Computed values

CrCoCu(100) in Imm2, d_slab = 6.2 Å by GGA-PBEsol (remark: doubtful) -> theoretical band gap 0.00 eV
Ga2BSbAs2(11-20) in P3m1, d_slab = 5.8 Å by HSEsol -> theoretical band gap 0.58 eV
GaS in R3m by PBE+D3 -> theoretical band gap 1.57 eV; vs measured: GaS (3-layer polytype, R3m): band gap = 2.53 eV (nanostructure, optical)
GaAlAsSb(11-20) in P3m1, d_slab = 8.3 Å by HSE -> theoretical band gap 1.63 eV
MoReSe4 in Cm, two-dimensional crystal, 1 layer thick by rev-vdW-DF2 -> theoretical band gap 0.00 eV
Al2Se3(010) in Cc, d_slab = 6.7 Å by PBE0@PBE -> theoretical band gap 3.69 eV; vs measured: bulk Al2Se3 (α, monoclinic, Cc): band gap = 3.1 eV
ordered InTe0.5Se0.5 in Cm, two-dimensional crystal, 1 layer thick by optB88-vdW -> theoretical band gap 1.40 eV
MoSeTe in Pmn21, sheet, 4 layers by r²SCAN (remark: doubtful: the gap is so narrow that the bands may be crossed or inverted) -> theoretical band gap 0.05 eV